Within HSE06@PBE, hexagonal WMoS2Se2 [P-6m2, No. 187] (ε_biax = -4.5% in the (0001) plane) is found to have a calculated lowest direct bandgap of 1.796 eV. Measurements on WMoS2Se2 (alloy, P63/mmc) find an optical gap of 1.74 eV (nanostructure, UV-Vis absorbance).

Within HSE06@PBE, trigonal Sn2SSe3 [P-3m1, No. 164] (-2% uniaxial strain parallel to [1-100]) is found to have a calculated E_gap of 1.0 eV.